Calculated properties

trigonal Cd4Mg2Se3Te3 (#156) | GLLB-SC | harmonic mean of the directional hole effective masses: 0.345 m_0
Al5BN6 (P3m1) | LDA | harmonic mean of the directional hole effective masses: 0.855 m_0
cubic KF (potassium fluoride) (#225), at 2.5 GPa | rSCAN (remark: doubtful) | harmonic mean of the directional hole effective masses: 2.679 m_0
LaCuOSe (P4/nmm) | r²SCAN+D3(BJ) | harmonic mean of the directional hole effective masses: 0.656 m_0; vs measured: LaCuOSe (P4/nmm): hole mass 1.6 m_e (1.7e+21 carriers per cm³, 298 K, Mg-doped, degenerate p-type, epitaxial film, free-carrier absorption)
tetragonal yttrium scandium indium nitride YSc2InN4 (#139), -2.4% uniaxial strain along [110] | r2SCAN (remark: doubtful) | harmonic mean of the directional hole effective masses: 0.522 m_0
tetragonal Ti4LaCa2LiO12 (#139), at 16 GPa | PBE+U (remark: doubtful) | harmonic mean of the directional hole effective masses: 1.786 m_0
CdTe (cadmium telluride) | WC | harmonic mean of the directional hole effective masses: 0.131 m_0; vs measured: hole mass 0.72 mₑ (of the heavy hole)
Mo4SSe7 (Pm) | PBE+D3(BJ) | harmonic mean of the directional hole effective masses: 0.907 m_0